Simulation summary

crystal & space group & case & observed & method & remark & calculated band gap [eV] \\
\hline
BeHg3S2Te2 & R3m & - & - & LDA & - & 0.0 \\
Sr4CuAuBi2 & P4/mmm & - & - & HSE & - & 0.2 \\
Sr3V2O8 & C2/m & - & Sr3V2O8 (R-3m): band gap 3.45 eV (powder, 295 K, UV-visible diffuse reflectance) & GGA-PBEsol & doubtful: it relaxed to a cell whose proportions differ from the given one's by over 8% & 3.6 \\
C10H16N4O4 & P21/c & under an applied pressure of 3 GPa & - & GW (G0W0 from PBEsol) & - & 5.8 \\
ordered Hg0.5Cd0.5S0.75Te0.25 & P4mm & - & - & HSE & - & 0.0 \\
CrCu7 & Fm-3m & - & - & GGA-PBEsol & - & 0.0 \\
ScV2Ga4 & I4/mmm & under an applied pressure of 8 GPa & - & GGA-PBEsol & - & 0.0 \\
ordered Zr0.5Ti0.5Ir2Cu & P4/mmm & (100)-plane biaxial strain: -1% & - & GGA-PBEsol & - & 0.0 \\